DFT results

According to PBEsol, LaRhO3 (lanthanum rhodate) (#62) has a mean atomic volume of 12.3 Å³ per atom. In the lab, it shows a volume of 12.43 Å³/atom (294 K, diffraction).
According to optB86b-vdW, Sr(NO3)2 (strontium nitrate) (#205) has a mean atomic volume of 12.9 Å³ per atom. Measurements on it find a volume of 13.23 Å³/atom (diffraction).
At the AM05 level, rocksalt rubidium bromide (#225) shows a mean atomic volume of 42.4 Å³ per atom. When it is measured, the volume is 40.65 Å³/atom (diffraction).
According to AM05, phase II cesium nitrate has a mean atomic volume of 18.7 Å³ per atom. As measured, CsNO3 (P31) has a volume of 17.70 Å³/atom (diffraction).
At the PET-OMat (a learned potential that was trained on PBE), at its own relaxed structure and not DFT's level, antifluorite potassium oxide (#225) shows a mean atomic volume of 22.7 Å³ per atom. Measurements on it find a volume of 22.22 Å³/atom (diffraction).
At the r2SCAN level, ferroelectric LiNbO3 (R3c) shows a mean atomic volume of 10.6 Å³ per atom. When LiNbO3 (R3c) is measured, the volume is 10.62 Å³/atom (293 K, diffraction).
At the r2SCAN+D4 level, Na3WO4Cl (#129) shows a mean atomic volume of 16.3 Å³ per atom. Experimentally, it has a volume of 16.83 Å³/atom (293 K, diffraction).
According to B3LYP, Bi3O4Cl (#15) has a mean atomic volume of 20.5 Å³ per atom. As measured, Bi3O4Cl (C2/c) has a volume of 18.66 Å³/atom (293 K, diffraction).